Computed values

formula  space group  case  method  remark  formation energy [eV]  experiment
OsAl  Pm-3m  neutral v_Os defect, removed Os referred to the pure element  r2SCAN  not checked against measurements  1.54  -
Ti2AlN  P63/mmc  neutral v_N defect, removed N referred to the pure element  r²SCAN+rVV10 on rescaled r²SCAN geometries  not checked against measurements  5.17  -
NiAl  Pm-3m  neutral v_Ni defect, removed Ni referred to the pure element  r²SCAN+rVV10 on rescaled r²SCAN geometries  not checked against measurements  1.15  -
Pt  Fm-3m  neutral v_Pt defect  r2SCAN  not checked against measurements; run without spin, though r2SCAN would give the crystal moments  0.59  Pt (Fm-3m): vacancy formation energy = 1.35 eV (by positron annihilation)